DFT results

Measurements on KI (Fm-3m) find a volume of 44.09 Å³/atom (diffraction). At the PBEsol+D3(BJ) level, B1 potassium iodide shows a cell volume per atom of 39.9 Å^3/atom.